We ran MACE-MPA-0 (machine-learned potential) on rutile NbO2 (P42/mnm) and found that its mean atomic volume is 12 Å3/atom. Experimentally, NbO2 (I41/a) has a volume of 11.72 Å³/atom (diffraction).

When a 2D sheet of Sb2SeTe2 (+1.2% biaxial strain in its plane) is calculated with PBEsol, the mean nearest-neighbor separation is 2.947 Å, the thickness t measured between outermost atomic centres is 7.136 Å, the minimum first-shell distance around Te is 2.983 Å and the d_max from Te to its first coordination shell is 3.140 Å.

We ran PBE on orthorhombic NbSi3C2Ge2 (#38) (remark: doubtful: it includes the strain energy of another functional's geometry) and found that its heat of formation is 0.3 eV per atom.

When orthorhombic Na2PtO2 (#71) (+1% uniaxial strain along [001]) is calculated with PBEsol, the mean atomic volume is 14 Å3/atom. Experimentally, unstrained Na2PtO2 (Immm) has a volume of 13.71 Å³/atom (diffraction).

When rhombohedral potassium metaniobate (#148) is calculated with r2SCAN+D3(BJ)-ATM, the heat of formation is -2.8 eV per atom. Measurements on KNbO3 (orthorhombic perovskite, Amm2) find a formation enthalpy of -1336 kJ/mol, or -2.769 eV/atom (powder, 298 K, oxide melt solution calorimetry with thermochemical cycle).

We ran PBEsol on Ag2Cu2Al3 (I4mm) (+1% biaxial strain in the (001) plane) and found that its mean atomic volume is 15 Å3/atom.

When 2H-CuAlO2 (P63/mmc) is calculated with PBEsol, the wavenumber of the lowest-lying optical phonon at the Brillouin zone centre (negative if imaginary) is 72.39 cm-1, the orientationally averaged electronic relative permittivity εr,∞ is 5.652, the direction-averaged n(0) is 2.377 and the birefringence (ne − no) is -0.348. Measurements on CuAlO2 (R-3m) find an electronic permittivity of 5.1 (single crystal, in the basal plane, fit to refractive-index dispersion from interference fringes).

We ran rigid-ion Morse (force field) on Zr3GeO8 (Cm) (remark: without LO-TO splitting) and found that its top zone-centre optical mode is 980 cm-1.

We ran PW91 on trigonal W2ZrN3 (#156) and found that its calculated band-gap energy is 0.0 eV.

We ran LDA on beta-lithium aluminide (remark: without LO-TO splitting) and found that its top zone-centre optical mode is 392 cm-1.

We ran PBEsol on trigonal ordered Ge0.25Si0.75 (#156) (+1.6% uniaxial strain along [0001], other dimensions held) and found that its wavenumber of the lowest-lying optical phonon at the Brillouin zone centre (negative if imaginary) is 86.48 cm-1.

When orthorhombic NaLiCrO4 (#63) (+6.75% shear strain between [001] and [100]) is calculated with HSE06, the calculated min. direct gap is 4.029 eV.

When GeSnS3Se (P3m1) (-4.5% biaxial strain in the (0001) plane, other dimensions held) is calculated with PBE+D3(BJ), the energy difference ΔE with respect to the unstrained lattice is 50.52 meV per atom and the direction-averaged in-plane stress σip (positive for tension) is -9.038 GPa.

When monoclinic Ta2NbW2C5 (#12) is calculated with PET-OMAD-S (machine-learned potential), the wavenumber of the lowest-lying optical phonon at the Brillouin zone centre (negative if imaginary) is 25.41 cm-1.

When monoclinic LiAsP3O10H (#5) is calculated with revPBE, the electron effective mass m* is 0.80 mₑ.

When TiVSi4 (F222) (-2% biaxial strain in the (100) plane) is calculated with r2SCAN, the DOS within ~0.2 eV of EF is 0.278 states/eV per atom, the energy difference ΔE with respect to the unstrained lattice is 14.81 meV per atom and the direction-averaged in-plane stress σip (positive for tension) is -9.304 GPa.

We ran SevenNet-0 (machine-learned potential) on cubic NiAl2 (#225) (on the lattice of AuAl2) and found that its bulk elastic modulus is 43 GPa.

We ran SevenNet-l3i5 (machine-learned potential) on rhombohedral lithium bismuthate (#167) (-1% biaxial strain in the (0001) plane) and found that its energy difference ΔE with respect to the unstrained lattice is 1.419 meV per atom and its direction-averaged in-plane stress σip (positive for tension) is -1.785 GPa.

We ran PBEsol+U on Cd4Mn2S3Se3 (P3m1) (on the lattice of Cd4Zn2S3Se3) and found that its total magnetic moment per atom is 0.8 Bohr magnetons per atom.

When orthorhombic MnCuPd2 (#47) is calculated with PET-OMat-S (machine-learned potential) (remark: not the ground state), the heat of formation is -0.2 eV per atom.

We ran PET-MAD-S 1.6 (machine-learned potential) on tetragonal tin monophosphide (-1% biaxial strain in the (001) plane) and found that its wavenumber of the lowest-lying optical phonon at the Brillouin zone centre (negative if imaginary) is 219.3 cm-1.

When δ-Al3Ni2 (P-3m1) is calculated with MACE-MPA-0 (machine-learned potential), the mean atomic volume is 14 Å3/atom.

We ran PBEsol on trigonal Hg8S4Te3Se (#156) (remark: doubtful: it includes the strain energy of another functional's geometry) and found that its heat of formation is -0.2 eV per atom.

When A15 V3Ir (Pm-3n) is calculated with PET-MAD-S 1.6 (machine-learned potential), the mean atomic volume is 13 Å3/atom. Experiment gives it a volume of 13.70 Å³/atom (diffraction).

We ran LDA on orthorhombic manganese(II) molybdate (#65) and found that its DOS within ~0.2 eV of EF is 0.502 states/eV per atom, its spin polarization ratio near the Fermi energy is -45.47 % and its maximum site-projected spin moment is 2.134 μ_B.

We ran PBE on tetragonal Ti2Pt2SiGe (#115) (remark: without LO-TO splitting) and found that its top zone-centre optical mode is 329 cm-1.

We ran RPBE on monoclinic InAl2GaPAs3 (#6) (+0.5% biaxial strain in the (001) plane) (remark: doubtful) and found that its harmonic average of the effective mass of holes over crystal directions is 0.196 mₑ.

When orthorhombic Au2CuIn (#47) is calculated with PET-OMat-S (machine-learned potential), the mean atomic volume is 17 Å3/atom.

We ran non-SCC DFTB (tight binding) on orthorhombic tridymite (SiO2) (C2221) (+1.5% uniaxial strain along [100], other dimensions held) and found that its energy difference ΔE with respect to the unstrained lattice is 0.596 meV per atom and its tension-positive uniaxial stress is 0.925 GPa.

When hexagonal strontium digallide (#191) is calculated with PBE, the DOS within ~0.2 eV of EF is 0.444 states/eV per atom and the average Fermi velocity is 5.527 10⁵ m/s.

We ran PBE on rhombohedral SnPbSSe (#160) (remark: doubtful: the gap is so narrow that the bands may be crossed or inverted) and found that its calculated band-gap energy is 0.1 eV.

We ran revTPSS on orthorhombic TaWMo2P4 (#38) and found that its DOS within ~0.2 eV of EF is 0.391 states/eV per atom.